Calculated properties

D1a WNi4(110) slab, 4.0 Å thick layer; vdW-DF (remark: doubtful: it includes the strain energy of another functional's geometry); surface energy γ: 2.57 J m-2
Ga6Te2SeS3, free-standing 2D crystal; DFT (PBE); electron affinity χ: 4.00 eV
PtNiSi2(110) slab in P4mm, No. 99, 4.6 Å thick layer; DFT (PBE); surface energy γ: 0.81 J m-2
Sr4PdPb in Pmn21, No. 31; vdW-DF-cx; DOS near E_F (about ±0.4 eV): 0.556 states/eV per atom
ordered Ge0.5Si0.5O2(010) slab in Cmmm, No. 65, 9.2 Å thick layer; PBEsol+D3(BJ); calculated direct band gap: 1.979 eV
CsCl-type FeAl(110) slab, 8.0 Å thick layer; DFT (PBEsol); net magnetic moment μ: 0.67 μB/atom
ordered MnSi0.5Ge0.5(001) slab in P21, No. 4, 9.2 Å thick layer; DFT (r2SCAN) (remark: doubtful); work function: 4.52 eV
Au3In(100) slab in Pmmn, No. 59, 9.6 Å thick layer; DFT (PBE); mean nearest-neighbour distance: 2.970 angstrom; extent of the slab's atomic coordinates along the surface normal: 7.694 angstrom; shortest interatomic contact: 2.956 angstrom
Au(111) slab, 9.5 Å thick layer; DFT (LDA) (remark: doubtful: it includes the strain energy of another functional's geometry); surface energy γ: 1.22 J m-2; vs experiment: Au (Fm-3m): mean surface energy = 1.41 J/m² (near melting point)
ordered In0.75Ga0.25P in P-4m2, No. 115, neutral gallium monovacancy (VGa), (001) biaxial strain ε = +1.6% (indexed on the ordered crystal's axes), 32 atoms per cell; DFT (PBE) (remark: doubtful); total spin moment m_s of the cell: 0.176 μB; max. atomic spin moment m_s: 0.017 μB
TaWMoSi6 in Fmm2, No. 42, neutral silicon monovacancy (VSi) (next to 1 Mo, 5 Si, 3 Ta and 1 W), 27-atom supercell, referenced to the pure elements; PET-MAD-S 1.6 (machine-learned potential); E_f: 2.26 eV
ordered Zr0.2Ti0.8N in C2/m, No. 12; PET-MAD-S 1.6 (machine-learned potential); lowest Γ-point phonon frequency excluding acoustic modes (imaginary reported as negative): 165.3 cm⁻¹
Ge2SSe in Pmc21, sheet, 4 layers; rev-vdW-DF2 (remark: doubtful); E_vac − E_VBM: 4.48 eV; vs experiment: Ge2SSe (alloy, Pnma): ionisation energy = 5.6 eV (XPS)
α-Ti; DFT (PBEsol); cell volume per atom: 16.7 A^3/atom; vs experiment: volume = 17.66 Å³/atom (diffraction)
VNbO4 in P21/c, (010) surface, 4.7 Å film; r²SCAN+D3(BJ); net magnetic moment μ: 0.33 μB/atom
Bi2Te3 in R-3m, sheet, 3 layers; PBE+D3(BJ); E_vac − E_VBM: 4.89 eV; vs experiment: Bi2Te3 (R-3m): ionisation energy = 5.3 eV (photoemission threshold)
MgO; DFT (PBEsol); polycrystalline shear modulus in the Voigt-Reuss-Hill approximation: 127.6 GPa; isotropic Young's modulus in the Voigt–Reuss–Hill (VRH) scheme: 303.0 GPa; stiffness matrix element C11: 300.5 GPa; stiffness matrix element C12: 91.70 GPa; stiffness matrix element C44: 146.0 GPa; ν_VRH: 0.187; vs experiment: shear modulus = 130.8 GPa (periclase, 298 K), Young's modulus = 300 GPa (cubic, polycrystal, 293 K), C11 = 289.2 GPa (single crystal, 298 K), C12 = 95.4 GPa (single crystal, 298 K), C44 = 154.8 GPa (300 K), Poisson's ratio = 0.185 (isotropic average of measured elastic constants)
Ba2YNbO6, (110) film, about 9 Å thick, with Te for the outermost O; DFT (r2SCAN); work function: 4.18 eV
GaSb in P4/mmm, No. 123; DFT (PBE); heat of formation: 0.03 eV atom⁻¹; vs experiment: GaSb (F-43m): formation enthalpy = -41.8 kJ/mol, or -0.217 eV/atom (298 K)
C49-TiSi2; DFT (PBE); DOS near E_F (about ±0.2 eV): 0.260 states/eV per atom
Nb2O5(010) slab in Pmmn, No. 59, 19.3 Å thick layer; DFT (r2SCAN); mean nearest-neighbour distance: 1.857 angstrom; extent of the slab's atomic coordinates along the surface normal: 17.47 angstrom; shortest interatomic contact: 1.775 angstrom
hcp Pb in P63/mmc, (0001) surface, 17.5 Å film; DFT (PBE); DOS near E_F (about ±0.2 eV): 0.494 states/eV per atom
Hf2ZrVN4 in Cmmm, No. 65; DFT (r2SCAN) (remark: doubtful: it includes the strain energy of another functional's geometry); energy relative to the composition-weighted average of Hf3VN4 and Zr3VN4 in their Cmmm forms: -1.706 meV atom⁻¹
Ti3VO8 in C222, No. 21; DFT (r2SCAN); net magnetic moment μ: 0.08 μB/atom